Calculated properties

According to TASK, a neutral Fe interstitial in Zr2FePtSb2 (I-42d) (24-atom cell) (remark: doubtful: the run may have ended in a false, metastable or unconverged electronic or spin state) has a largest spin moment on one atom of 2.309 μB. According to GGA-PBEsol, a BaF₈Sn₂V(110) slab (P-1, #2) (10.4 Å film) has a largest spin moment on one atom of 2.215 μB. At the r²SCAN level, cryolite-type F₆Na₃Ni shows a largest spin moment on one atom of 0.865 μB. At the GGA-PBEsol level, a neutral Li-site vacancy (V(Li)) (site 3 of 5) in Li₈O₁₆Se₃Te (P2, #3) (28-atom cell) (remark: doubtful: the cell, or its vacuum, may be too small for this result) shows a largest spin moment on one atom of 0.403 μB. At the r²SCAN+rVV10 level, a Co dopant on a Cu site (Co(Cu)) in Bi₃CuLa₅ (P6₃/mcm, #193) (1 in 4) shows a largest spin moment on one atom of 0.611 μB. At the r²SCAN level, CrF₈Mn₂Sr (Cmmm, #65) (remark: not the ground state) shows a largest spin moment on one atom of 4.424 μB. At the HSE level, an Ag₂F₈GaNi(010) slab (Cmmm, #65) (11.1 Å film) shows a largest spin moment on one atom of 1.704 μB. At the r²SCAN level, monoclinic F₆Li₃V shows a largest spin moment on one atom of 1.635 μB. According to r²SCAN, B₂Ba₂NiO₆ (C2/m, #12) has a largest spin moment on one atom of 1.728 μB. According to MS2, a Mn dopant on a Si site (Mn(Si)) in Ge₂Si (P31m, #157) (1 in 12) has a largest spin moment on one atom of 3.475 μB. At the GGA-PBEsol level, CmCl₃ (P6₃/m, #176) shows a largest spin moment on one atom of 6.676 μB. According to r²SCAN, GdO₂Rb (R-3m, #166) has a largest spin moment on one atom of 6.927 μB. According to GAM, Ag2CrGaO4 (C2/m) has a largest spin moment on one atom of 2.932 μB. According to HSEsol, Al₂CuO₄ (I4₁/amd, #141) has a largest spin moment on one atom of 0.817 μB. At the HSE03 level, Ba3LaRu2O9 (P63/mmc) shows a largest spin moment on one atom of 0.900 μB. Measurements on it find an ordered moment of 1.4 μB (6-layer polytype, for Ru, 1.6 K, neutron powder diffraction). According to r²SCAN, the (110) surface of CmO2 (Fm-3m) (9.5 Å film) has a largest spin moment on one atom of 6.023 μB.